{"formula": "wurtzite AlP", "sg": "P63mc", "case": "neutral Al vacancy, 36-atom cell", "xc": "mBJ", "remark": "doubtful", "net spin moment of the cell [μB]": 3}
{"formula": "trigonal MnSiSb2(11-20) slab", "sg": "P3m1, trigonal", "case": "4.0 Å thick layer", "xc": "PBEsol", "mean distance to the nearest neighbour [Å]": 2.548, "distance between the film's outermost nuclei [Å]": 3.047, "shortest distance between two atoms [Å]": 2.504}
{"formula": "orthorhombic WMo7N8", "sg": "Pmm2, orthorhombic", "case": "Sn_{Mo} (site 3 of 5), 1 in every 14 substituted", "xc": "PET-MAD-S 1.6 (machine-learned potential)", "substitution energy [eV]": 3.14}
{"formula": "KHgSb", "sg": "P63/mmc", "case": "neutral Hg-on-Sb antisite, 24-atom cell", "xc": "PBEsol", "mean outward shift of the defect site's first shell of neighbours [Å]": 0.021, "largest shift of a host atom [Å]": 0.053}
{"formula": "diamond cubic Si(111) slab", "sg": "Fd-3m, cubic", "case": "hydrogen-terminated film, 12.6 Å thick", "xc": "RPBE", "remark": "doubtful: it includes the strain energy of another functional's geometry", "surface energy relative to the bulk and H2 molecules [J/m²]": 0.096}
{"formula": "Si5C3", "sg": "P-43m", "case": "neutral C interstitial, 32-atom cell", "xc": "PBEsol", "calculated gap between filled and empty levels [eV]": 0.000}
{"formula": "orthorhombic AgTlTe", "sg": "Pnma, orthorhombic", "experimental value": "formation enthalpy = -62.8 kJ/mol (298 K, EMF)", "xc": "LDA", "remark": "doubtful: it includes the strain energy of another functional's geometry", "formation energy [eV/atom]": -0.10}
{"formula": "orthorhombic TaNbAs2(010) slab", "sg": "Imm2, orthorhombic", "case": "5.2 Å thick layer", "xc": "PBEsol", "surface energy [J/m2]": 2.61}
{"formula": "orthorhombic Hf4Sc2FeSb2", "sg": "Amm2, orthorhombic", "xc": "PBEsol", "density [g/cm³]": 10.09, "mean distance to the nearest neighbour [Å]": 2.740, "lattice constant a [Å]": 3.624, "lattice constant b [Å]": 13.08, "lattice constant c [Å]": 7.657, "mean distance from Sc to its 2 nearest neighbours [Å]": 2.625}
{"formula": "In3PAsSb", "sg": "P3m1", "case": "(11-20) surface, 8.9 Å film", "xc": "HSEsol", "ionization energy [eV]": 5.32}
{"formula": "As2Se3", "sg": "C2/m", "case": "sheet, 3 layers", "xc": "SevenNet-l3i5+D3(BJ) (machine-learned potential)", "cleavage energy [J/m2]": 0.44}
{"formula": "cubic LiPd2Cu(110) slab", "sg": "Fm-3m, cubic", "case": "6.4 Å thick layer", "xc": "LDA", "remark": "doubtful: it includes the strain energy of another functional's geometry", "surface energy [J/m2]": 1.56}